Simulation summary

[r²SCAN] Gd3SbO7 in Cmcm: calculated energy band gap = 3.6 eV
[r²SCAN] K4BeMnS4 in P42/mmc: enthalpy of formation = -1.3 eV per atom
[r²SCAN] CaCl2 in R-3m: enthalpy of formation = -2.7 eV per atom [experimental value: CaCl2 (hydrophilite, Pnnm): formation enthalpy -795.8 kJ/mol (298.15 K)]
[HSE] trichloroisocyanuric acid (C3O3N3Cl3) in C2: calculated energy band gap = 4.9 eV
[r²SCAN+rVV10] Rh2GeTe2 in P63/mmc: crystallographic density D_x = 8.59 g/cm^3, cohesive energy = 4.55 eV per atom, total density of states (TDOS) at E_F = 0.40 per eV per atom
[HSE] CsCuZrTe3 in P2/m: calculated energy band gap = 0.0 eV
[GGA-PBE] KMn2F6 in Fm-3m: enthalpy of formation = -2.5 eV per atom
[r²SCAN] Ti2CO in R-3m: bulk elastic modulus = 239 GPa
[GGA-PBE] Ca2Rh5B4 in Fmmm: magnetic moment per atom = 0.0 μB per atom
[r²SCAN+U] KScV3O5 in P2/m (remark: the magnetic order is undecided): magnetic moment per atom = 0.1 μB per atom
[GGA-PBE] Rb3TaSe4 in I-43m: volume per atom = 38 Å³/atom
[r²SCAN] ThCr2Si2-type TlCo2Se2: volume per atom = 21 Å³/atom [experimental value: volume 19.73 Å³/atom (diffraction)]
[r²SCAN+rVV10] epsilon-bismuth oxide: crystallographic density D_x = 8.94 g/cm^3, energy relative to competing phases = 14 meV/atom, cohesive energy = 4.06 eV per atom [experimental value: Bi2O3 (P21/c): cohesive energy 1735.6 kJ/mol (298 K, enthalpy of atomisation at 298.15 K); Bi2O3 (monoclinic, P21/c): density 9.2 g/cm³]
[r²SCAN+U] CsTlMnO3 in P21/m: enthalpy of formation = -1.6 eV per atom
[a Pourbaix diagram (r²SCAN+U, with tabulated energies of ions and oxides)] Ba6Ni2O9 in I4/m, pH: 14: thermodynamic driving force for aqueous decomposition at pH 14 and a potential of 1.23 V = 0.51 eV per atom, mole fraction of constituent elements other than O and H leached or evolved as gas at 1.23 V, pH 14 = 100 %, volume ratio of oxygen-containing solid products to the parent phase at pH 14 and 1.23 V = 0.0
[r²SCAN+D4] NH4P4NH2I8 in P1: crystallographic density D_x = 3.51 g/cm^3
[r²SCAN+rVV10] Mn(NH3)2Cl2 in C2/m: enthalpy of formation = -0.8 eV per atom [experimental value: Mn(NH3)2Cl2 (Cmmm): formation enthalpy -175.9 kcal/mol (298 K)]
[r²SCAN+rVV10] CsMnSb in P4/nmm: maximum on-site magnetic moment = 4.28 μ_B, saturation magnetisation μ_0M_s = 0.00 T, magnetic energy difference ΔE = E_other − E_FM (lowest-energy other order) = -239 meV per magnetic atom [experimental value: ordered moment 4.31 μB (powder, for Mn, 10 K, neutron diffraction)]
[rev-vdW-DF2] thallium oxychloride (TlOCl) in R-3m: exfoliation energy = 13.4 meV Å⁻², monolayer electron affinity = 7.03 eV
[r²SCAN] RhPt8B in R3m: enthalpy of formation = -0.1 eV per atom
[r²SCAN+rVV10] Fe3GeO6 in R3: volume per atom = 10 Å³/atom
[r²SCAN+U] Yb6Ni3Al7O24 in I-43d (remark: the magnetic order is undecided): maximum on-site magnetic moment = 1.90 μ_B, saturation magnetisation μ_0M_s = 0.00 T, magnetic energy difference ΔE = E_other − E_FM (lowest-energy other order) = -14 meV per magnetic atom
[r²SCAN] Fr2BiNpO6 in Fm-3m: crystallographic density D_x = 9.19 g/cm^3, energy relative to competing phases = 101 meV/atom
[DD-RSH-CAM with spin-orbit coupling] Ba2GaNbO6 in Fm-3m: calculated energy band gap = 5.9 eV
[r²SCAN] Sr2CoN2 in I4/mmm: calculated lowest direct bandgap = 0.78 eV
[r²SCAN+rVV10] KCuAlF6 in P-421m: volume per atom = 13 Å³/atom
[r²SCAN+rVV10] Bi2C40(CO3)3 in P321: G-modulus = 85 GPa, elastic modulus = 207 GPa
[r²SCAN] LaAu in Pnma: crystallographic density D_x = 10.10 g/cm^3, cohesive energy = 4.57 eV per atom, total density of states (TDOS) at E_F = 0.72 per eV per atom
[GGA-PBE] V5Mo3CrSn in Cm: G-modulus = 73 GPa, elastic modulus = 195 GPa
[r²SCAN+U+rVV10] Cs3FeCl4F2 in P4/mmm: calculated lowest direct bandgap = 2.57 eV
[r²SCAN] TbSF in P4/nmm: crystallographic density D_x = 7.11 g/cm^3, energy relative to competing phases = -31 meV/atom [experimental value: density 7.04 g/cm³ (tetragonal PbFCl type, X-ray density)]
[r²SCAN+U] beta-ferric oxide: calculated lowest direct bandgap = 2.12 eV [experimental value: Fe2O3 (corundum, R-3c): smallest direct gap 2.58 eV (photoelectrochemical spectral response)]